We ran B3LYP on Al₂TaNbO₈ (C2) and found that its calculated smallest direct gap is 4.731 eV.
We ran WC on a 2D sheet of CdF₂ (+2% biaxial strain in its plane) and found that its calculated smallest direct gap is 3.788 eV.
We ran LDA on tetragonal PbTiO₃ and found that its calculated smallest direct gap is 1.920 eV.
When a 2D sheet of GeBi₂Te₄ (+2% uniaxial strain along a shortest lattice vector, other dimensions held) is calculated with PBE0@PBE, the calculated smallest direct gap is 1.415 eV.
When a 2D sheet of Ga₂Te₂ClI (+3% biaxial strain in its plane) is calculated with HSE03, the calculated smallest direct gap is 2.359 eV.
We ran HSE06@PBE on zinc-blende AlP (-1.5% uniaxial strain along [001]) and found that its calculated smallest direct gap is 4.133 eV. As measured, unstrained AlP (zincblende, F-43m) has a smallest direct gap of 3.62 eV (300 K, excitonic gap, photoluminescence).
When LaGe₂TaO₈ (I4̄m2) (on the lattice of LaSi2TaO8) is calculated with B3LYP, the calculated smallest direct gap is 5.535 eV.
When a 2D sheet of TiO₂ is calculated with LDA, the calculated smallest direct gap is 2.953 eV.
When 2H delafossite CuGaO₂ (+1% biaxial strain in the (0001) plane) is calculated with HSEsol, the calculated smallest direct gap is 3.704 eV. In the lab, unstrained CuGaO2 (Pna21) shows a band gap of 1.47 eV (powder, diffuse reflectance absorption edge).
When beta-quartz SiO₂ is calculated with HSE, the calculated smallest direct gap is 7.716 eV. When SiO2 (P42/mnm) is measured, the optical gap is 8.75 eV (single crystal, 290 K, optical absorption threshold).
When zinc-blende HfC (-1.5% uniaxial strain along [001]) is calculated with HSE06@PBE, the calculated smallest direct gap is 0.919 eV.
When SrAl₂ZrO₆ (R32) (at 12 GPa) is calculated with HSE, the calculated smallest direct gap is 5.142 eV.